Calculated properties

Experiment gives GaP (wurtzite, P63mc) a band gap of 2.13 eV (nanostructure, 4 K). HSE gives wurtzite GaP (space group P6$_3$mc, hexagonal) a computed energy gap of 2.22 eV.

HSEsol gives Pb$_3$CdTe$_4$ (space group P4/mmm, tetragonal) (remark: doubtful: so small a gap may close between the k-points) a computed energy gap of 0.05 eV.

HSE06@PBE gives BaPbZr$_2$O$_6$ (space group Pmm2, orthorhombic) ((001) biaxial strain, ε$_∥$ = -3%, ε$_⊥$ = 0) a computed energy gap of 5.05 eV.

vdW-DF2 gives CdI2-type MgI$_2$ (space group P$\bar{3}$m1, trigonal) a computed energy gap of 3.22 eV.